- MgGeTi₂O₆ (R3, No. 146): HSE06 calculated bandgap energy 2.65 eV
- zirconium(IV) selenide (ZrSe₂) (I4₁/amd, No. 141): HSE03 calculated bandgap energy 0.30 eV; vs measured: ZrSe2 (P-3m1): band gap = 1.12 eV (single crystal, optical absorption)
- In₂GeSiO₇ (Cm, No. 8): HSEsol calculated bandgap energy 4.22 eV
- ordered Ga₀.₂₅Al₀.₇₅N (P3m1, No. 156), on the lattice of InAl3N4: LDA calculated bandgap energy 2.56 eV; vs measured: Ga0.25Al0.75N (alloy, P63mc): band gap = 5.2 eV (film, doped, 295 K, photoluminescence)
- YPt3B (Pm-3m), on the lattice of YRh3B: PBE calculated bandgap energy 0.00 eV
- SnSi₂O₆ (C222, No. 21), on the lattice of GeSi2O6: HSEsol calculated bandgap energy 5.03 eV
- RbH (Fm-3m), on the lattice of KH: HSE06 calculated bandgap energy 3.73 eV
- In₄P₂AsSb (P-42m, No. 111): LDA (VWN) calculated bandgap energy 0.00 eV
- GeSn5N8 (Pm): PBE+D3(BJ) calculated bandgap energy 0.16 eV
- AgAlSeTe (Cc), -3.6% biaxial strain in the (001) plane, other dimensions held: rSCAN calculated bandgap energy 1.75 eV
- Al₂ScInN₄ (P2/m, No. 10), +2.4% uniaxial strain along [001], other dimensions held: GW (G₀W₀@PBEsol) calculated bandgap energy 2.73 eV
- GST-124 (GeSb₂Te₄), sheet: rev-vdW-DF2 calculated bandgap energy 0.42 eV
- LuPO4 (P6422): HSE06@PBE calculated bandgap energy 7.19 eV; vs measured: LuPO4 (I41/amd): optical gap = 8.6 eV (host exciton creation energy)
- hafnium germanate (HfGeO₄) (Cmmm, No. 65): GW (G₀W₀@PBE) calculated bandgap energy 2.96 eV
- titanium orthosilicate (TiSiO₄) (P2, No. 3), +4.5% shear strain between [100] and [001]: PBEsol calculated bandgap energy 4.01 eV
- BiAlO₃ (I4/mcm, No. 140), on the lattice of InAlO3: SCAN calculated bandgap energy 2.10 eV
- barium metatitanate (BaTiO₃) (C222₁, No. 20): PBE calculated bandgap energy 2.03 eV; vs measured: BaTiO3 (tetragonal perovskite): band gap = 3.2 eV (approximate value)
- In3Se2S, sheet: PBE0@PBE calculated bandgap energy 2.97 eV
- AuCu₂I₃ (P3m1, No. 156): r2SCANh calculated bandgap energy 1.64 eV
- TaNb2P3 (Fdd2), +3% shear strain between [010] and [001]: LAK (remark: doubtful: the gap is so narrow that the bands may be crossed or inverted) calculated bandgap energy 0.05 eV
- ordered Mg₀.₅Zn₀.₅O (R-3m, No. 166), -3% uniaxial strain along [0001], other dimensions held: AM05 calculated bandgap energy 2.75 eV; vs measured: Mg0.5Zn0.5O (alloy, P63mc): band gap = 4.5 eV (film)
- HfZr₂N₃ (P-3m1, No. 164), -0.5% uniaxial strain along [11-20]: PBE calculated bandgap energy 0.00 eV
- ordered AlAs₀.₅Sb₀.₅ (P-4m2, No. 115), -3% uniaxial strain along [100], other dimensions held: rVV10 calculated bandgap energy 0.50 eV
- Y4CdAs4S (R3m): PBE calculated bandgap energy 1.07 eV